Computed values

1T-TiTe2 was studied in PBE+D3(BJ), where its average volume per atom equals 25.1 Å3/atom. As measured, it has a volume of 26.76 Å³/atom (diffraction).
tetragonal ordered Ba0.5Sr0.5HfO3 [P4/mmm] (uniaxial [110] strain of +1%) was studied in GLLB-SC, where its me* equals 0.56 m₀.
Within DFT (PBE), tetragonal ordered In0.5Al0.5N [I41/amd] is found to have a theoretical band gap of 1.43 eV. Experimentally, In0.5Al0.5N (alloy, wurtzite, P63mc) has an optical gap of 2.56 eV (film, sputtered on sapphire, degenerate n-type 10^20-10^21 cm-3, Burstein-Moss shifted).
monoclinic HfMo3N4 [P2/m] was studied in r2SCAN meta-GGA, where its shortest center-to-vertex distance in the Mo coordination polyhedron equals 2.176 angstrom and its maximum distance from Mo to its first-shell neighbors equals 2.214 angstrom.
orthorhombic FeNi2 [Cmmm] (biaxially strained by -0.75% in the (100) plane) was studied in EAM (force field), where its strain energy equals 1.478 meV per atom and its mean in-plane stress (negative in compression) equals -3.163 GPa.
Within DFT (PBEsol), monoclinic ordered Sn0.125Ge0.125Si0.75O2 [C2] (biaxially strained by +2% in the (010) plane) (remark: doubtful) is found to have a harmonic average of the effective mass of holes over crystal directions of 3.191 m₀.
Within HSE03, hexagonal BiTaC2 [P63mc] (with the lattice vectors of BiVC2) is found to have a theoretical min. direct gap of 1.469 eV.
Within rVV10, Fe2PdMn [P3m1] (+1% biaxial strain in the (0001) plane) (remark: not the ground state; doubtful) is found to have a magnetization M of 0.67 Bohr magnetons per atom.